Calculated properties

According to GGA-PBEsol, K$_2$PdBr$_4$ (potassium tetrabromopalladate(II)) (space group P4/mmm) (+3% uniaxial strain along [001]) has an average volume per atom of 34 Å^3/atom. In the lab, unstrained K2PdBr4 (P4/mmm) shows a volume of 33.79 Å³/atom (diffraction).
According to PET-OMAD-S (machine-learned potential), L12 LuAl$_3$ has a longitudinal sound speed in the polycrystalline material of 4.831 km/s, a shear sound speed (polycrystalline) of 3.042 km/s and a θ$_D$^el of 380.8 K.
At the PET-OMAD-S (machine-learned potential) level, Ta$_2$ZrC$_3$ (space group I4/mmm) shows an elastic modulus C$_{44}$ of 115.2 GPa, an isotropic Poisson ratio (VRH) of 0.261, a longitudinal sound speed in the polycrystalline material of 6.395 km/s, a shear sound speed (polycrystalline) of 3.639 km/s and a θ$_D$^el of 534.5 K.
At the GGA-PBEsol level, InGaN$_2$ (space group P3m1) shows an arithmetic mean of the Voigt and Reuss shear moduli of 71.31 GPa, an E$_{VRH}$ of 185.6 GPa, an elastic modulus C$_{11}$ of 251.2 GPa, an elastic modulus C$_{12}$ of 108.3 GPa and an elastic modulus C$_{13}$ of 93.97 GPa.
At the HSE level, KLiSe (space group P4/nmm) (-0.75% biaxial strain in the (110) plane) shows a theoretical lowest direct band-gap energy E$_{dir}$ of 3.752 eV.
At the HSEsol level, Rb$_4$IBr$_3$ (space group Pm-3m) (remark: doubtful: it includes the strain energy of another functional's geometry) shows a ΔE$_{mix}$ vs. Fm-3m RbI and Fm-3m RbBr of 14.11 meV/atom.
According to LAK, Be$_2$AlRh$_3$ (space group P-3m1) (remark: doubtful: it includes the strain energy of another functional's geometry) has a ΔE$_{mix}$ vs. Pm-3m BeRh and Pm-3m AlRh of -14.43 meV/atom.
At the GGA-PBEsol level, delafossite copper gallium oxide (at 2.5 GPa) (remark: doubtful) shows a direction-averaged lattice contribution to the thermal conductivity at room temperature of 30.70 W/m-K, a κ$_L$,c(300 K) of 43.63 W/m-K and a mean κ$_{lat}$ of the monoisotopic crystal at room temperature of 31.23 W/m-K.
At the GGA-PBEsol level, PbGaSiH (space group P3m1) shows an average volume per atom of 18 Å^3/atom.
At the mBJ level, K3AuO (space group Pm-3m) (remark: doubtful) shows a hole eff. mass (directional harmonic avg.) of 2.304 m₀.
At the GGA-PBE level, HfZrC$_2$ (space group P4/mmm) shows a heat of formation of -1.0 eV/atom.
At the GGA-PBEsol level, L21 ScPd$_2$In shows a heat of formation of -0.9 eV/atom.
At the GGA-PBEsol level, hexagonal diamond silicon (space group P6$_3$/mmc) shows a θ$_D$^el of 617.8 K. As measured, Si (phase not stated) has a Debye temperature of 625 K (100 to 300 K, calorimetric, chosen to fit specific heat at 100-300 K).
At the PET-OMAD-S (machine-learned potential) level, CdHgTe$_2$ (space group R3m) shows an arithmetic mean of the Voigt and Reuss shear moduli of 10.50 GPa, an E$_{VRH}$ of 28.89 GPa, an elastic modulus C$_{11}$ of 57.62 GPa, an elastic modulus C$_{12}$ of 31.96 GPa, an elastic modulus C$_{13}$ of 27.38 GPa and an elastic modulus C$_{33}$ of 60.81 GPa.
At the r²SCAN level, NaCl-type lanthanum antimonide (-3% biaxial strain in the (001) plane, other dimensions held) shows a theoretical band gap of 0.0 eV. When unstrained LaSb (NaCl type, Fm-3m) is measured, the band gap is 0 eV (a metal, no gap).
At the GGA-PBEsol level, LiAg (space group P4/mmm) shows an average volume per atom of 15 Å^3/atom. Measurements on LiAg (Pm-3m) find a volume of 15.90 Å³/atom (diffraction).